DFT results

formula  space group  system  method  result  experiment
Al1 Ga2 In1 P4  P-4m2  O substituting for P (O_P) (next to 2 Al and 2 Ga), 1 in 16  DFT (PBEsol)  substitution energy E_sub -1.36 eV  -
Cr2 Ge1 Si1 Te6  R3  -  r2SCAN+rVV10  largest on-site spin moment 3.134 Bohr magnetons  -
Mo1 N2 W1  P3m1  Cl substituting for N (Cl_N) (site 3 of 4), 1 in 16  r2SCAN meta-GGA  average DOS within approximately ±0.4 eV of the Fermi level 0.416 states/eV per atom  -
magnesium tin nitride(11-20) surface  R3m  6.8 Å film  r2SCAN+D3(BJ)  CBM depth below vacuum 4.63 eV  -
Co3 Cu3 Ni4  P3m1  -  DFT (PBEsol)  cell parameter a 2.467 Å; c 20.22 Å  -
Cd1 Mg1 Te2  R3m  under -2% of biaxial strain in the (0001) plane ({111} on the underlying cubic axes)  HSE06@PBE  calculated largest eigenvalue gap in the neighborhood of the Fermi level 2.206 eV; calculated gap between the highest occupied and lowest unoccupied levels 2.206 eV  -
tantalum monocarbide  Amm2  -  PET-MAD-S 1.6 (machine-learned potential)  V/N 11.6 Å^3/atom  TaC (Fm-3m): volume = 11.04 Å³/atom (diffraction)
V1 W3(010) surface  Cmmm  6.7 Å film  DFT-LDA  average DOS within approximately ±0.2 eV of the Fermi level 1.029 states/eV per atom  -